Calculated properties

Compound; Space group; Method; Remark; Result; measured
zirconium; Cmcm; r2SCAN; -; formation energy per atom 0.03 eV/atom; -
CoWTe4; Pmn21; r2SCAN; the magnetic order is undecided; "site magnetic moment (max.) 0.71 Bohr magnetons; magnetisation μ0M 0.04 T; Fermi-level spin polarization magnitude 72 %; E(lowest non-FM order) − E(FM) 1 meV per magnetic atom"; -
Sr16Bi7PdPtSc7O48; P-1; r2SCAN; -; magnetic moment per atom 0.00 Bohr magnetons per atom; -
Co3GeSi2; P21; r2SCAN; -; "shear modulus of elasticity 113 GPa; Young's modulus (Y) 289 GPa"; -
Cu2PdPt2O5; Cccm; r2SCAN; -; magnetic moment per atom 0.00 Bohr magnetons per atom; -
cuprous chromite; P63/mmc; r²SCAN+U; -; formation energy per atom -1.76 eV/atom; CuCrO2 (delafossite 3R, R-3m): formation enthalpy -670.8 kJ/mol (powder, 298 K, third-law analysis of literature emf data with measured heat capacity)
Mn4PtB4; Immm; r2SCAN; -; K0 201 GPa; -
Pr2Ni2I; P63/mmc; r2SCAN; -; average volume per atom 25.3 Å³/atom; -